DFT (r2SCAN) run on Li3VO4 (lithium orthovanadate) [P2/c, monoclinic], lattice fixed to that of Li3NbO4 finished: computed band gap = 2.55 eV; vs experiment: unstrained Li3VO4 (Pmn21): optical gap 3.87 eV (single crystal, UV-visible transmission edge)
DFT (LDA) run on V2MnPd9 [P4/mmm], on the lattice of Nb2MnPd9 finished: computed band gap = 0.00 eV
DFT (r2SCAN) run on Zr3AlO [Cmcm, orthorhombic], ε_biax = +1.5% in the (001) plane, all other strains zero finished: computed band gap = 0.00 eV
hybrid DFT (HSE06) run on Y4FeRuCo2 [Pm, monoclinic], +1.5% isotropic strain within the (010) plane (remark: doubtful: the cell isn't fully relaxed) finished: computed band gap = 0.00 eV
DFT-PBEsol run on Y2TiAg6 [P6/mmm] finished: computed band gap = 0.00 eV
DFT (r2SCAN) run on Ni8AuInSn2 [P3m1, trigonal] finished: computed band gap = 0.00 eV
N12 run on Mo2Ir [Cmcm, orthorhombic], lattice fixed to that of Fe2Ir finished: computed band gap = 0.00 eV
DFT-PBEsol run on ScGa3N4 [P-43m, cubic], lattice fixed to that of ScAl3N4 finished: computed band gap = 2.69 eV
r²SCAN0 run on Ga2TaSbO8 [Cmmm], at 12 GPa finished: computed band gap = 4.81 eV
HISS run on Mg3Y2Lu2Co2 [C2/m, monoclinic], C2/m-ordered, unlike-pair fraction 75% finished: computed band gap = 0.00 eV
r²SCAN+rVV10 run on SnInO4 [I-4m2, tetragonal], -1.2% isotropic strain within the (110) plane finished: computed band gap = 0.00 eV
PBEsol+DMFT run on CoNi2 [C2/m], -3% uniaxial strain along [010], other dimensions held finished: computed band gap = 0.00 eV
DFT (r2SCAN) run on LaYO3 (lanthanum yttrium oxide) [R-3, rhombohedral], R-3-ordered, unlike-pair fraction 56% (remark: doubtful: a label or description may not fit the structure that was computed) finished: computed band gap = 4.61 eV
hybrid DFT (HSE06) run on InAl5P2As4 [P3m1, trigonal], -1% isotropic strain within the (0001) plane finished: computed band gap = 1.26 eV
PBEsol+DMFT run on Hf2Pt2Co2ZnGa [P-4m2, tetragonal], under 6 GPa finished: computed band gap = 0.00 eV
hybrid DFT (HSE06) run on Zn3Al4Ga [R-3m], +2.4% shear strain between [1-100] and [11-20] finished: computed band gap = 0.00 eV
r²SCAN+D3(BJ) run on Hg2Zn3SSe4 [R3m, rhombohedral], lattice fixed to that of Cd2Zn3SSe4 finished: computed band gap = 0.41 eV
DFT (r2SCAN) run on titanite-type CaGe2O5 [C2/c] finished: computed band gap = 3.36 eV
DFT (r2SCAN) run on ScPt2Ga7 [I4/mmm, tetragonal], -1.2% isotropic strain within the (110) plane finished: computed band gap = 0.00 eV
DFT (LDA) run on Hf5NbAl2C4 [P3m1] finished: computed band gap = 0.00 eV
hybrid DFT (HSE06) run on Co2Se3 [R-3] finished: computed band gap = 0.00 eV
mBEEF run on Mn3Pb [P4mm] finished: computed band gap = 0.00 eV
hybrid DFT (HSE06) run on InS (indium monosulfide) [Pnnm, orthorhombic], under +1.12% shear between [010] and [100] finished: computed band gap = 2.11 eV; vs experiment: unstrained InS (Pnnm): band gap 1.9 eV (single crystal, 300 K, optical measurements)
HSE06+D3(BJ) run on WS3 (tungsten trisulfide) [P-1, triclinic] finished: computed band gap = 0.00 eV
r²SCAN+rVV10 run on Ca5MgTe5S [Cm, monoclinic] finished: computed band gap = 1.96 eV
DFT (r2SCAN) run on Kr (krypton) [Im-3m, cubic] finished: computed band gap = 8.05 eV; vs experiment: Kr (Fm-3m): band gap 11.59 eV
DFT (LDA) run on ZrSe3 (zirconium triselenide) [Cmcm, orthorhombic], lattice fixed to that of TiSe3 finished: computed band gap = 0.00 eV; vs experiment: unstrained ZrSe3 (ZrSe3 type, P21/m): optical gap 1.25 eV
HSEsol run on Al6Te2Se3S [P3m1], -1% biaxial strain in the (0001) plane finished: computed band gap = 1.39 eV
GW (G0W0 from PBE) run on Mg4S2SeTe [P3m1, trigonal] finished: computed band gap = 2.79 eV
hybrid DFT (HSE06) run on Ca2LiAuIn4 [Amm2, orthorhombic] finished: computed band gap = 0.00 eV
DD-r²SCANH run on wurtz-stannite copper zinc silicon sulfide, +0.75% [001] uniaxial strain finished: computed band gap = 2.78 eV; vs experiment: unstrained Cu2ZnSiS4 (orthorhombic, wurtzite-derived, Pmn21): band gap 3.04 eV
DFT (LDA) run on Cs3SO4H [P-43m], +1% uniaxial strain along [111] finished: computed band gap = 2.45 eV